At the PBE level, ordered PbZr0.5Ti0.5O3 (P4mm, #99) (+1% uniaxial strain parallel to [110]) shows an atomic volume of 14.2 A^3/atom. According to PBE, ordered Sn0.5Si1.5GeC (Cmm2, #35) has an atomic volume of 16.6 A^3/atom. According to PBE+D3(BJ), TeSe11 (C2, #5) (-1.2% biaxial strain parallel to (001)) has an atomic volume of 24.6 A^3/atom. According to SevenNet-l3i5 (machine-learned potential), L12 Pt3Al has an atomic volume of 15.1 A^3/atom. According to CHGNet 0.3.0 (machine-learned potential), HfGe2SiO8 (P3) has an atomic volume of 19.4 A^3/atom. At the SevenNet-0 (machine-learned potential) level, Pb2ZrNbO6 (P4/mmm, #123) (+2% biaxial strain parallel to (001)) shows an atomic volume of 14.8 A^3/atom. According to PBEsol, PdPtGeSi (Pm, #6) has an atomic volume of 15.4 A^3/atom. According to PBE, PtNi2GeSi2 (Pmm2, #25) (under an applied pressure of 8 GPa) has an atomic volume of 12.9 A^3/atom. According to LDA, ordered Sn0.75Si0.25O2 (Cmmm, #65) (under an applied pressure of 5 GPa) has an atomic volume of 10.7 A^3/atom. According to PET-OMat-S (machine-learned potential), Ga2NP (Cm) (+2% uniaxial strain along [100]) has an atomic volume of 16.1 A^3/atom. At the PBE level, Zn2SSe (P-4m2) shows an atomic volume of 21.8 A^3/atom. At the PET-OMat-S (machine-learned potential) level, GaBP2 (R3m, #160) (-1.6% biaxial strain parallel to (0001)) shows an atomic volume of 15.6 A^3/atom. At the PET-OMat-S (machine-learned potential) level, Pt2CuAl (P4/mmm, #123) shows an atomic volume of 14.1 A^3/atom. At the PBEsol level, SnCdS2 (P4/mmm) shows an atomic volume of 21.6 A^3/atom. According to PBEsol, Mo2AgTe4 (Fd-3m, #227) has an atomic volume of 26.9 A^3/atom. According to PBEsol, Au3Cu3Sn2 (P-6m2, #187) has an atomic volume of 16.6 A^3/atom. According to MACE-MPA-0 (machine-learned potential), BaHfO2S (P4/mmm, #123) has an atomic volume of 18.3 A^3/atom. According to PBEsol, PdAu2In3 (P3m1) has an atomic volume of 21.0 A^3/atom. According to PBEsol, SnBi2Se4 (Cccm, #66) has an atomic volume of 28.5 A^3/atom. At the r2SCAN level, ordered Zr0.125Hf0.875Si (Pmmm, #47) shows an atomic volume of 17.6 A^3/atom. At the PBEsol level, CuPt-ordered InGaSb2 (R3m) shows an atomic volume of 31.6 A^3/atom. According to PET-OMat-S+D3(BJ) (machine-learned potential), ordered SnS1.75Se0.25 (Cm, #8) (+1% uniaxial strain parallel to [001]) has an atomic volume of 23.1 A^3/atom. At the LDA level, GeSi2N4 (P21/m) shows an atomic volume of 11.0 A^3/atom. According to rev-vdW-DF2, MoVS4 (P-6m2, #187) (under an applied pressure of 0.5 GPa) has an atomic volume of 17.3 A^3/atom. At the MACE-MPA-0 (machine-learned potential) level, technetium mononitride (Pm-3m, #221) (under an applied pressure of 6 GPa) shows an atomic volume of 10.8 A^3/atom. According to PBE, BaSrMn2O6 (P-6m2) (-2.4% uniaxial strain along [1-100]) (remark: not the ground state) has an atomic volume of 13.3 A^3/atom. According to PBEsol, ScLi2 (I4/mmm, #139) has an atomic volume of 19.9 A^3/atom. At the PBEsol level, indium (Pm-3m, #221) shows an atomic volume of 27.2 A^3/atom. In the lab, In (I4/mmm) shows a volume of 25.49 Å³/atom (diffraction). According to r2SCAN, rocksalt strontium selenide (Fm-3m, #225) has an atomic volume of 30.9 A^3/atom. When SrSe (Fm-3m) is measured, the volume is 30.23 Å³/atom (diffraction). At the MACE-MPA-0+D3(BJ) (machine-learned potential) level, ordered Cd0.5Zn0.5Ga2O4 (F-43m, #216) (+2.4% uniaxial strain parallel to [110]) shows an atomic volume of 11.2 A^3/atom. At the PBEsol level, HfVN2 (P-6m2, #187) (-1.2% biaxial strain parallel to (0001)) shows an atomic volume of 9.7 A^3/atom. At the PET-MAD-S 1.6 (machine-learned potential) level, MnP-type vanadium monosulfide shows an atomic volume of 13.7 A^3/atom. As measured, it has a volume of 14.11 Å³/atom (diffraction).